With PBE+D3, we obtain for diopside (CaMgSi2O6) (C2/c) (remark: of the electrons alone, at long wavelengths) a refractive index of 1.74 and an optical birefringence of 0.0417. As measured, it has a refractive index of 1.67 (diopside, at 589 nm, single value) and a size of the birefringence of 0.03 (diopside, single crystal, at 589 nm, natural mineral, gamma minus alpha). Calculations on rock-salt LiBr (Fm-3m) with BEEF-vdW yield a volume of 21.0 Å^3/atom. Experimentally, it has a volume of 20.81 Å³/atom (diffraction). Calculations on manganese(II) niobate (#60) with r²SCANh yield a calculated electronic band gap of 3.23 eV. Calculations on MnWO4 (P2/c) (on the r2SCAN+U structure) with HISS yield a calculated electronic band gap of 4.07 eV. With r²SCAN+D4, we obtain for L12 PdCu3 (Pm-3m) a volume of 12.2 Å^3/atom. In experiments on PdCu3 (Pm-3m), the volume is 12.56 Å³/atom (diffraction). With r2SCAN, we obtain for claudetite (As2O3) (P21/c) a calculated electronic band gap of 4.35 eV. When it is measured, the band gap is 4.0 eV (monoclinic). With r²SCAN+U with independent particles and HSE06's gap, at 589 nm, we obtain for CoGa2O4 (Imma) (on the r2SCAN+U structure) a refractive index of 1.99 and an optical birefringence of 0.0239. As measured, CoGa2O4 (spinel, Fd-3m) has a refractive index of 2.212 (single crystal, at 300 nm, ellipsometry). With MS2, we obtain for magnesium monoxide (#225) an elastic stiffness constant C33 of 311 GPa, an elastic stiffness constant C44 of 154 GPa and an elastic stiffness constant C66 of 154 GPa. In the lab, MgO (Fm-3m) shows a C44 of 148 GPa (periclase, single crystal, 298 K). With r²SCAN0, we obtain for BaLa2In2S7 (#55) a lattice constant a of 11.662 Å, a cell parameter along the b axis of 12.480 Å and a unit-cell parameter c of 4.074 Å. With rVV10, we obtain for spinel MnFe2O4 (Fd-3m) a magnetic moment per atom of 0.71 μB/atom. When it is measured, the saturation moment per atom is 0.714 μB (extrapolated to 0 K). With revPBE, we obtain for LiSn2As2 (R-3m) a volume of 24.9 Å^3/atom. With PBE+D3, we obtain for Cu2MnIn (#225) a volume of 14.3 Å^3/atom. Experiment gives it a volume of 15.02 Å³/atom (diffraction). With rev-vdW-DF2, we obtain for elpasolite caesium sodium bismuth chloride a lattice constant a of 10.836 Å. Experiment gives it a = 10.839 Å (cubic double perovskite, single crystal, 300 K, X-ray diffraction). With r²SCAN0, we obtain for scheelite hafnium germanate a calculated electronic band gap of 7.58 eV. With optB86b-vdW, we obtain for CsSbSe2 (P21/c) an enthalpy of formation of -0.74 eV/atom. Calculations on tetragonal neodymium orthovanadate with vdW-DF3-opt2 yield an enthalpy of formation of -3.18 eV/atom.